First-principles data

monoclinic ZrTi₃O₈ (space group Pc, #7) by HSE => theoretical bandgap 4.2 eV
monoclinic K₂Tl₄La₂SeS₅ (space group Pm, #6), spin-unpolarized by r²SCAN+rVV10 => V/N 31 A^3/atom
Li11Ni5Ge4O17F3 (space group P-1) by r²SCAN => magnetic moment per atom 0.0 Bohr magnetons per atom
titanium dioxide-II (space group Pbcn, #60) by HSE06+D3 => enthalpy of formation -3.2 eV/atom [measured: TiO2 (tetragonal (γ)): formation enthalpy = -944 kJ/mol (298 K)]
monoclinic germania (space group C2/c, #15) by B3LYP (remark: without LO-TO splitting) => top zone-centre optical mode 1053 1/cm [measured: GeO2 (rutile-type, P42/mnm): highest zone-centre phonon = 873 cm⁻¹ (300 K, micro-Raman spectroscopy)]
In2Se3 (space group Cm), carriers: both by HSE => min[E_VB1(k) − E_VB2(k)] for the top two valence bands near the VBM (HSE06) 0.08 eV, HSE06 contrast between electron and hole directions 33.0, average effective mass of the heavier carrier (HSE06) 0.81 m_0
ReRuOs (space group P21/m) by r²SCAN => mass density 18.83 g/cm^3, energy relative to competing phases 5 meV atom⁻¹, cohesive energy per atom 7.41 eV/atom, density of states at the Fermi level 0.63 per eV per atom
monoclinic Zr₈N₇ (space group C2/m, #12) by r²SCAN => enthalpy of formation -1.8 eV/atom